DFT results

PBEsol predicts that In<sub>2</sub>AlP<sub>2</sub>Sb (#44) has a lattice constant a of 4.191 Å, a lattice constant b of 4.235 Å, a lattice constant c of 17.87 Å, a density of 4.610 g/cm³, a mean distance to the nearest neighbour of 2.527 Å and a shortest distance between two atoms of 2.433 Å.
PBEsol predicts that PtNi<sub>3</sub> (#123) has a lattice constant a of 2.613 Å, a lattice constant c of 6.866 Å, a density of 13.15 g/cm³, a mean distance to the nearest neighbour of 2.480 Å and a shortest distance between two atoms of 2.436 Å.
PBE predicts that Cl on the Te site (ClTe) in InPbTe<sub>2</sub> (#166) (12.5% Cl-doped) has a lattice constant a of 4.533 Å, a lattice constant c of 22.56 Å, a mean distance from the doped site to its 6 nearest neighbours of 3.248 Å and a change in volume per atom of 0.786 %.
PBEsol gives ordered Si<sub>0.5</sub>Sn<sub>0.5</sub> (#160) a lattice constant a of 4.215 Å and a lattice constant c of 41.83 Å.
r²SCAN predicts that C on the N site (CN) in YN (#194) (substitution level 1/24) has a lattice constant a of 4.033 Å, a lattice constant c of 4.897 Å, a mean distance from the doped site to its 5 nearest neighbours of 2.432 Å and a change in volume per atom of 0.549 %.
PBEsol gives Cd on the In site (CdIn) (site 2 of 2) in ordered In<sub>0.4</sub>Ga<sub>0.6</sub>As (#8) (substitution level 1/6) a lattice constant a of 7.123 Å, a lattice constant b of 4.117 Å, a lattice constant c of 17.05 Å, a mean distance from the doped site to its 4 nearest neighbours of 2.572 Å and a change in volume per atom of -0.516 %.
PBEsol gives ZnZrO<sub>3</sub> (#161) a lattice constant a of 5.289 Å, a lattice constant c of 14.34 Å, a density of 5.870 g/cm³, a mean distance to the nearest neighbour of 2.008 Å and a shortest distance between two atoms of 1.998 Å.
PBEsol predicts that AlGaB<sub>2</sub>P<sub>4</sub> (#156) has a lattice constant a of 3.488 Å and a lattice constant c of 11.90 Å.
PBE gives Ti replacing In in Al2GaInO6 (#146) (1 in 4) a lattice constant a of 5.034 Å, a lattice constant c of 13.70 Å, a mean distance from the doped site to its 6 nearest neighbours of 2.093 Å and a change in volume per atom of -1.000 %.
PBEsol predicts that a (001) film of Ti<sub>3</sub>O<sub>5</sub> (~10 Å thick) has a lattice constant a of 3.759 Å, a lattice constant b of 9.742 Å, a mean distance to the nearest neighbour of 1.883 Å and a height between the outermost atoms of 8.609 Å.
PBE+D3(BJ) predicts that Hf<sub>4</sub>ZrTi<sub>3</sub>S<sub>16</sub> (#164) has a lattice constant a of 7.059 Å and a lattice constant c of 11.34 Å.
PBE predicts that Mo on the Ru site (MoRu) in 6H-LiBa<sub>3</sub>Ru<sub>2</sub>O<sub>9</sub> (substitution level 1/4) (remark: not the ground state) has a lattice constant a of 5.844 Å, a lattice constant c of 14.36 Å, a mean distance from the doped site to its 6 nearest neighbours of 1.954 Å and a change in volume per atom of 0.788 %.
PBEsol predicts that vanadium on the Nb site in TaNb<sub>2</sub>C<sub>3</sub> (#164) (substitution level 1/8) has a lattice constant a of 3.131 Å, a lattice constant c of 7.657 Å, a mean distance from the doped site to its 6 nearest neighbours of 2.174 Å and a change in volume per atom of -1.440 %.
LDA gives Li<sub>3</sub>Sb (#194) a lattice constant a of 4.565 Å, a lattice constant c of 8.115 Å, a density of 3.234 g/cm³, a mean distance to the nearest neighbour of 2.631 Å and a shortest distance between two atoms of 2.626 Å. Measurements on Li3Sb (P63/mmc) find a = 4.708, c = 8.326 Å (D0_18) and a density of 2.98 g/cm³ (α, from unit cell).
PBEsol predicts that Ta<sub>3</sub>N<sub>5</sub> (#63) has a lattice constant a of 3.881 Å, a lattice constant b of 10.21 Å, a lattice constant c of 10.23 Å, a density of 10.03 g/cm³, a mean distance to the nearest neighbour of 1.995 Å and a mean distance from Ta to its 6 nearest neighbours of 2.081 Å. As measured, it has a = 3.893, b = 10.264, c = 10.264 Å (diffraction, on the paper's own axes) and a density of 9.85 g/cm³.
PBEsol predicts that Bi on the W site (BiW) (next to 2 Ta and 6 W) in ordered TaW<sub>1.5</sub>Mo<sub>0.5</sub> (#35) (8.33% Bi-doped) has a lattice constant a of 3.205 Å, a lattice constant b of 4.550 Å, a lattice constant c of 13.59 Å, a mean distance from the doped site to its 8 nearest neighbours of 2.830 Å and a change in volume per atom of 1.830 %.